Q: What does GGA-PBE give for TiBi2S6 (titanium bismuth sulfide) (Fdd2) (-0.75% biaxial strain in the (001) plane)?
A: The lattice constant a is 7.316 Å, the lattice constant b is 16.86 Å, the lattice constant c is 20.64 Å, the density is 3.435 g/cm³, the mean distance to the nearest neighbour is 2.248 Å and the shortest distance from Bi to its first shell of neighbours is 2.507 Å.

Experiment gives unstrained SnS (Pnma) a volume of 24.54 Å³/atom (diffraction).
Q: What does DFT-LDA give for beta-stannous sulfide (Cmcm) (-2.4% uniaxial strain along [001])?
A: The volume is 22 Å³/atom.

Task: estimate the SevenNet-l3i5 (machine-learned potential) result for Zn2SSe (P-4m2) (-1.5% uniaxial strain along [100], other dimensions held).
Answer: lowest optical phonon at the zone centre (negative if imaginary) 77.23 cm⁻¹

Task: estimate the GGA-PBEsol result for In2Zr4BO (P-3m1).
Answer: density 7.104 g/cm³, mean distance to the nearest neighbour 2.501 Å, lattice constant a 3.392 Å, lattice constant c 14.57 Å and mean distance from the Zr site to its 3 nearest neighbours 2.306 Å

Task: estimate the PET-OMAD-S (machine-learned potential) result for BaHg2As2 (barium mercury arsenide) (I4/mmm).
Answer: elastic constant C11 59.28 GPa, elastic constant C12 35.22 GPa, elastic constant C13 44.24 GPa, elastic constant C33 85.53 GPa and elastic constant C44 -1.09 GPa

Task: estimate the GGA-PBE result for 2H-carborundum (started as wurtzite) (remark: doubtful: it includes the strain energy of another functional's geometry).
Answer: energy relative to the P63mc structure 4.23 meV/atom

Q: What does GGA-PBEsol give for Y3Ni13B2 (P6/mmm) (+1% biaxial strain in the (0001) plane)?
A: The density of states within about 0.4 eV of the Fermi level is 0.795 states/eV per atom, the spin polarisation near the Fermi level is -12.77 %, the largest spin moment on one atom is 0.211 μB, the energy relative to the unstrained cell is 2.254 meV/atom and the mean in-plane stress, positive in tension is 2.951 GPa.

Q: What does PBE+D3(BJ) give for Sn2SSe3 (P-3m1) (+1.5% biaxial strain in the (0001) plane)?
A: The volume is 25 Å³/atom.

Task: estimate the GGA-PBEsol result for Hf4Al3C6 (P63/mmc).
Answer: volume 12 Å³/atom

Task: estimate the GGA-PBEsol result for LiNO3 (R-3c).
Answer: calculated band gap 3.2 eV

Q: What does SevenNet-l3i5+D3(BJ) (machine-learned potential) give for Y2AlN3 (yttrium aluminum nitride) (Immm)?
A: The volume is 13 Å³/atom.

Task: estimate the LAK result for LaB3O6 (C2).
Answer: hole mass (harmonic mean over directions) 3.247 m_e